First-principles data

Q: What does LDA give for 2H-YCuO2 (#194) (at 9 GPa)?
A: The electron effective mass m* is 0.69 mₑ.

Q: What does rev-vdW-DF2 give for As2IrCoO6 (#99)?
A: The electronic DOS in a window of about ±0.2 eV centered on the Fermi energy is 0.509 states/eV per atom, the near-E_F spin polarization is -9.79 % and the highest spin magnetic moment among all atomic sites is 1.145 μ_B.

Task: estimate the MACE-MPA-0 (machine-learned potential) result for TiIn (#166).
Answer: formation energy per atom -0.01 eV per atom

Q: What does PBE give for TiTaMo4 (#10) (+1.5% biaxial strain in the (001) plane)?
A: The electronic DOS in a window of about ±0.2 eV centered on the Fermi energy is 0.801 states/eV per atom, the ΔE vs. the undeformed cell is 6.672 meV atom⁻¹ and the mean in-plane stress (negative in compression) is 4.596 GPa.

Q: What does PBE give for CoAlCu2 (#99)?
A: The electronic DOS in a window of about ±0.2 eV centered on the Fermi energy is 0.516 states/eV per atom, the mean carrier speed at the Fermi energy is 3.548 10⁵ m/s, the near-E_F spin polarization is 10.28 % and the highest spin magnetic moment among all atomic sites is 0.175 μ_B.

As measured, unstrained AlSb (F-43m) has a smallest direct gap of 2.22 eV.
Task: estimate the r2SCAN+D3(BJ) result for AlSb (#216) (-1.2% biaxial strain in the (111) plane).
Answer: calculated direct band gap 2.141 eV

Task: estimate the PET-OMat-S (machine-learned potential) result for elpasolite Cs2KScCl6.
Answer: mean atomic volume 33.9 Å^3/atom

Q: What does mBJ give for SrPbSn2O6 (P4/mmm)?
A: The calculated VBM–CBM gap is 2.75 eV.

Q: What does PET-MAD-S 1.6+D3(BJ) (machine-learned potential) give for ferroelectric LiTaO3 (#161) (-0.75% uniaxial strain along [11-20]) (remark: without LO-TO splitting)?
A: The highest phonon wavenumber at q = 0 (without LO–TO splitting) is 914 cm⁻¹.

Task: estimate the PBE+U result for GdIrSn (#62).
Answer: lattice constant a 7.101 angstrom, unit-cell parameter b 4.589 angstrom and unit cell dimension c 8.092 angstrom

Q: What does LDA give for NiAl (#12) (-1% biaxial strain in the (010) plane)?
A: The electronic DOS in a window of about ±0.2 eV centered on the Fermi energy is 0.504 states/eV per atom, the ΔE vs. the undeformed cell is 1.976 meV atom⁻¹ and the mean in-plane stress (negative in compression) is -2.793 GPa.

Q: What does PBE give for VFeB8 (#10) (remark: doubtful: it includes the strain energy of another functional's geometry)?
A: The formation energy per atom is -0.25 eV per atom.

In experiments on Pb0.6Ge0.4Se (alloy, Fm-3m), the band gap is 0.4 eV (295 K, optical absorption edge).
Q: What does PBE give for Pb3Ge2Se5 (#166) (remark: doubtful: so small a gap may close between the k-points)?
A: The calculated VBM–CBM gap is 0.03 eV.

Q: What does PBEsol give for a 2D sheet of SnZnS2 (remark: doubtful)?
A: The CBM depth below vacuum is 4.43 eV.

Task: estimate the PBE result for Hf4CN2 (#119) (-2.25% uniaxial strain along [110]).
Answer: electronic DOS in a window of about ±0.2 eV centered on the Fermi energy 0.548 states/eV per atom, ΔE vs. the undeformed cell 5.734 meV atom⁻¹ and axial stress under uniaxial loading (tensile positive) -6.013 GPa

Task: estimate the PBE result for PdNi9Al2 (#123) (-3% biaxial strain in the (001) plane).
Answer: (001) out-of-plane strain 3.651 %